[r2SCAN meta-GGA] Cd3Zn3SeSTe4 (space group Pm), 1 + 1 superlattice: theoretical band gap = 0.7 eV
[HSE06 hybrid DFT] OsRuN4 (space group P2/m), 1 + 1 superlattice: theoretical band gap = 0.0 eV
[DFT-LDA] GeS2 (space group P42/nmc): mean atomic volume = 21 A^3/atom [experiment: GeS2 (I-42d): volume = 22.88 Å³/atom (diffraction)]
[DFT-LDA] Sc2AsBi (space group R-3m): average DOS within approximately ±0.4 eV of the Fermi level = 0.291 states/eV per atom
[PET-OMat-S (machine-learned potential)] CoNiInSb (space group Pmn21): θD from the mean sound velocity = 289.6 K
[r2SCAN meta-GGA] Ti3Sn (space group Pmmn): formation energy = -0.3 eV per atom
[PBEsol+D3(BJ)] zinc-blende gallium bismuthide: average DOS within approximately ±0.4 eV of the Fermi level = 0.124 states/eV per atom
[DFT (PBEsol)] CaIrPtGe2 (space group P4/nmm): mean atomic volume = 18 A^3/atom
[PET-OMat-S (machine-learned potential)] MoCo2Ga (space group I4/mmm): mean atomic volume = 13 A^3/atom
[rev-vdW-DF2] GaTeSiAs, sheet, two layers, turned 180°, Te over As (remark: doubtful): ionization potential = 5.5 eV
[r2SCAN meta-GGA] Pt6AlGa (space group R-3m), 2 + 2 superlattice: formation energy = -0.6 eV per atom
[optB88-vdW] YLu (space group P-3m1), 2 + 2 superlattice: average DOS within approximately ±0.4 eV of the Fermi level = 1.628 states/eV per atom
[AM05] CaBi2O4 (space group C2/m) (remark: doubtful: it includes the strain energy of another functional's geometry): formation energy = -1.8 eV per atom
[PET-OMat-S (machine-learned potential)] MoWIrCo (space group P4/mmm), 1 + 1 superlattice: incompressibility = 282 GPa
[r²SCAN+rVV10] TaRh (space group Pmma): formation energy = -0.5 eV per atom
[HSE06+D3] ZrSeHI, freestanding sheet, two layers, turned 180°, Se over I (remark: doubtful): ionization potential = 3.2 eV
[HSE06 hybrid DFT] GdInAl2 (space group P4/mmm): theoretical band gap = 0.0 eV
[optPBE-vdW] NiAs-type SnCu (remark: doubtful: it includes the strain energy of another functional's geometry): formation energy = 0.0 eV per atom
[DFT (PBEsol)] CsAg2IBrCl (space group Amm2), 1 + 1 superlattice: theoretical band gap = 2.1 eV
[r2SCAN meta-GGA] ordered Ni2Al0.5Ga0.5SiGe2 (space group P1), 2 + 2 superlattice: mean atomic volume = 14 A^3/atom
[HISS] VSe2H, freestanding sheet, two layers, parallel, Se over V: theoretical band gap = 2.0 eV
[r2SCAN meta-GGA] ScTaIr2Sb2 (space group Pmn21) (remark: doubtful: the result may have an error that comes from the set-up or the analysis): harmonic average of the effective mass of holes over crystal directions = 0.667 m₀
[r2SCAN meta-GGA] Cu4Ge2Se3S3 (space group Pmm2), 2 + 2 superlattice: mean S–neighbor distance (4 nearest neighbors) = 2.292 angstrom
[r2SCAN meta-GGA] CuPtCo2O4 (space group P2/m), 1 + 1 superlattice: mean Pt–neighbor distance (2 nearest neighbors) = 1.976 angstrom, mean Cu–neighbor distance (2 nearest neighbors) = 1.918 angstrom